{"formula": "Sc2GeTe4", "sg": "C2/m", "xc": "r2SCAN, averaged at 300 K, over all directions", "mean hole effective mass mh* [m_e]": 0.57}
{"formula": "MnPd3O6", "sg": "P2/m", "xc": "r2SCAN+U", "B0 [GPa]": 196}
{"formula": "Cu2BeGeTe4", "sg": "I-42m", "xc": "r2SCAN+rVV10", "formation energy [eV atom⁻¹]": -0.17}
{"formula": "Ca2InN", "sg": "Cmcm", "xc": "r2SCAN+rVV10, with independent particles", "k (film, λ = 365 nm)": 2.08, "real part of the film's complex refractive index at 365 nm": 1.99}
{"formula": "delta′-dititanium nitride", "sg": "I41/amd", "xc": "r2SCAN", "volume [Å3/atom]": 12.6, "expt.": "volume = 12.58 Å³/atom (diffraction)"}
{"formula": "NbICl3", "sg": "Immm", "xc": "HSE06", "calculated energy gap [eV]": 1.99}
{"formula": "ZrNbN", "sg": "P4/nmm", "xc": "r2SCAN", "calculated energy gap [eV]": 0.00}
{"formula": "ZnIrF6(01-15) surface", "sg": "R-3", "xc": "r2SCAN", "surface formation energy [J m-2]": 0.50}
{"formula": "MgV4W5", "sg": "P4/mmm", "xc": "r2SCAN", "density [g/cm^3]": 12.67, "energy above the convex hull of competing phases [meV atom⁻¹]": 241, "cohesive energy of the solid [eV atom⁻¹]": 5.86, "density of states at the Fermi energy [per eV per atom]": 0.87}
{"formula": "InSe2", "sg": "C2/m", "xc": "HSE06+D3", "volume [Å3/atom]": 24.9}
{"formula": "Na2CdPb", "sg": "F-43m", "xc": "r2SCAN", "total magnetic moment per atom [μB per atom]": 0.00}
{"formula": "LaRhIn2", "sg": "Cmcm", "xc": "r2SCAN+rVV10", "B0 [GPa]": 86}